DFT results

When GeI4 (Pa-3) is measured, the volume is 42.02 Å³/atom (diffraction).
Q: What does PET-MAD-S 1.6+D3(BJ) (machine-learned potential) give for GeI4 (C2/c, No. 15)?
A: The volume is 41.8 Å³/atom.

Q: What does r2SCAN give for PdSrS2O (Cmcm, No. 63) (in the SrNiS2O lattice)?
A: The mean distance to the nearest neighbour is 2.221 Å and the mean distance from the Pd site to its 2 nearest neighbours is 1.992 Å.

Task: estimate the r²SCAN+rVV10 result for PdRuGe2Si2 (R-3m, No. 166).
Answer: density of states within about 0.2 eV of the Fermi level 0.384 states/eV per atom

In the lab, MnGe (B20, P213) shows a saturation moment per atom of 0.95 μB (in a saturating field, 5 K, approximate; field-induced technical saturation above about 13 T, helimagnet, magnetization curves).
Q: What does HSE06 give for MnGe (P6/mmm, No. 191) (magnetic ordering: ferromagnetic)?
A: The net moment is 1.93 μB/atom.